DFT results

TiTa₄Fe₅ (P4/mmm, No. 123), +2.4% isotropic strain within the (001) plane / LDA / total magnetic moment per atom: 0.3 Bohr magnetons per atom
C₅H₆IN₃O₂ (P2₁2₁2₁, No. 19), at p = 0.5 GPa / r2SCAN+D3(BJ) / a-axis length: 6.683 angstrom / unit cell dimension b: 8.712 angstrom / lattice constant c: 13.57 angstrom / mass per unit volume: 2.244 g/cc / average distance from each atom to its closest neighbor: 1.201 angstrom / min. O–1NN distance: 1.229 angstrom [measured: C5H6IN3O2 (P212121): a = 6.702, b = 9.243, c = 13.476 Å (173 K, diffraction, on the paper's own axes)]
ZnHg2SSe2 (Cmc21) / LDA (remark: doubtful: it includes the strain energy of another functional's geometry) / E_f: -0.4 eV/atom
WPBi (I4/mmm, No. 139) / HSE06 / density of states within about 0.2 eV of the Fermi energy: 0.452 states/eV per atom
MgY₂HfO₆ (R3̄, No. 148) / r²SCAN / bulk modulus B0: 120 GPa
CoRuNi₄Zn₂C₂ (I4/mmm, No. 139) / HSE06 / density of states within about 0.2 eV of the Fermi energy: 0.273 states/eV per atom / modulus of rigidity (Hill average): 104.0 GPa / modulus of elasticity (Hill average): 270.6 GPa / C11: 317.1 GPa / C12: 190.0 GPa / C13: 129.4 GPa
CrTa₄VB₆ (P2/m, No. 10) / PBEsol / E_f: -0.5 eV/atom
C₉H₇P₃ (P1̄, No. 2), in the unit cell of C₉H₇As₃ / HSE06+D3(BJ) / calculated band gap: 1.6 eV
Ru₅Al₆ (Immm, No. 71) / PBEsol / E_f: -0.5 eV/atom
BeHg₂Te₃ (Cmc2₁, No. 36) / mBJ / reciprocal of the direction-averaged inverse hole effective mass: 0.250 mₑ / median photon energy hν for optical transitions: 3.606 eV
Mg₅NiIn (P4/mmm, No. 123) / MACE-MPA-0 (machine-learned potential) / atomic volume: 21 Å^3/atom
PtTeSe (P3̄m1, No. 164) / r2SCAN+rVV10 / density of states within about 0.4 eV of the Fermi energy: 0.318 states/eV per atom
magnesium metasilicate post-perovskite, at p = 1.5 GPa / r²SCAN / calculated direct band gap: 6.108 eV [measured: MgSiO3 (enstatite, Pbca) at ambient pressure: band gap 8.8 eV (300 K, normal-incidence specular reflectance)]
MoPt₃ (P6₃/mmc, No. 194) / r²SCAN / atomic volume: 15 Å^3/atom
La₄Ga₃ (R3̄, No. 148) / HSE06 / E_f: -0.5 eV/atom
RhSeSO₈ (Cm, No. 8), at p = 2 GPa / PBEsol+DMFT / largest long-lived d-shell local moment in the paramagnetic state: 0.846 μB / largest unscreened (instantaneous) d-shell local moment: 1.429 μB
CaZrTeO₆ (P312, No. 149) / PBEsol / effective mass of electrons: 0.54 mₑ
PtCuGaIn (F-43m) / HSE06 / calculated band gap: 0.0 eV
NbAg₇ (Fm3̄m, No. 225) / r²SCAN / Poisson's ratio (Hill): 0.372 / longitudinal wave velocity of the polycrystalline aggregate: 3.898 km s⁻¹ / polycrystalline shear wave velocity: 1.759 km s⁻¹ / Debye temperature from elastic constants: 227.4 K
NaInCr₂O₈ (C2/m, No. 12) / r²SCAN / calculated direct band gap: 2.512 eV
ZrWS₃Se (Pm, No. 6), +1.5% uniaxial strain parallel to [001] / TM / density of states within about 0.2 eV of the Fermi energy: 0.579 states/eV per atom
Fe₃Ir₂PdNi₆ (Pmm2, No. 25), in the unit cell of Fe₃Co₂PdNi₆ / HSE12s (remark: doubtful: it relaxed to a cell whose proportions differ from the given one's by over 8%) / total magnetic moment per atom: 1.5 Bohr magnetons per atom
ordered VHfS₂.₅Se₁.₅ (Pm, No. 6) / HSE06+D3(BJ) / largest local spin magnetic moment μ_spin: 1.575 μB
Ru₄PdGa₅ (P4/mmm, No. 123) / r²SCAN / density of states within about 0.2 eV of the Fermi energy: 0.628 states/eV per atom / modulus of rigidity (Hill average): 89.41 GPa / modulus of elasticity (Hill average): 234.7 GPa / C11: 307.7 GPa / C12: 164.4 GPa / C13: 153.7 GPa
molybdenum monoboride (I4₁/amd, No. 141) / AM05 / density of states within about 0.2 eV of the Fermi energy: 0.333 states/eV per atom
AgCuSO₄ (I4̄, No. 82) / HSEsol / calculated direct band gap: 2.568 eV / median photon energy hν for optical transitions: 11.54 eV
Co₅PtCu (I4mm, No. 107), shear strain of +1.5% between the [110] and [001] directions / r²SCAN / density of states within about 0.2 eV of the Fermi energy: 0.674 states/eV per atom / spin polarisation near the Fermi level: -58.22 % / largest local spin magnetic moment μ_spin: 2.060 μB / elastic strain energy: 1.112 meV per atom / shear component of the stress tensor: 2.022 GPa
CdPbF6 (R-3), at 6 GPa / r2SCAN+rVV10 / atomic volume: 13 Å^3/atom
AuCuO (P2₁/m, No. 11) / HSEsol / calculated direct band gap: 1.442 eV
ε-FeSi (P213), -1.5% uniaxial strain along [110] / PBEsol+DMFT / largest long-lived d-shell local moment in the paramagnetic state: 0.274 μB / largest unscreened (instantaneous) d-shell local moment: 1.606 μB
Sc₂SiSe (R3̄m, No. 166) / SCAN (remark: doubtful: it includes the strain energy of another functional's geometry) / E_f: -1.3 eV/atom
CrAg5 (Cmmm) / MACE-MPA-0 (machine-learned potential) (remark: without LO-TO splitting) / top zone-centre optical mode: 171 cm^-1